r²SCAN predicts that a (010)-oriented surface of manganese carbonate in No. 13 (d_slab = 14.3 Å) (remark: not the ground state) has a largest single-site spin moment (m_max) of 4.431 μB.
r2SCAN+SOC gives Ge incorporated on the Mo sublattice (Ge_Mo) in molybdenum mononitride in No. 156 (1 in every 18 substituted) an electronic DOS in a window of about ±0.4 eV centered on the Fermi energy of 0.505 states/eV per atom.
HSE12 gives a sheet of MoWS₂Se₂ in No. 26 (2L) a calculated VBM–CBM gap of 1.97 eV. Measurements on MoWS2Se2 (alloy, P63/mmc) find an optical gap of 1.74 eV (nanostructure, UV-Vis absorbance).
PBEsol+DMFT predicts that a (010)-oriented surface of MnCuSrSe₃ in No. 11 (d_slab = 5.9 Å) has a long-time d-shell moment in the paramagnet (maximum over sites) of 3.986 μB and a largest instantaneous d-shell moment m_inst of 4.088 μB.
HSE06 gives Ga4Al3P7 in Imm2 a calculated largest energy gap near the Fermi level of 2.275 eV and a calculated ε(lowest unoccupied) − ε(highest occupied) of 2.275 eV.
SOGGA gives a (010)-oriented surface of TlSbO₄ in No. 65 (d_slab = 10.8 Å) a CBM depth below vacuum of 6.97 eV.
r²SCAN predicts that a neutral vacant As site (Va_As) in AsP₃ in No. 146 (supercell size: 36 atoms) has an average outward displacement of the defect's nearest neighbors of 0.200 Å and a largest atomic shift in the host crystal of 0.228 Å.
HSE06 gives Al₅Ni₂Co₂Ru in No. 99 (remark: doubtful: it includes the strain energy of another functional's geometry) a formation enthalpy of -0.68 eV/atom.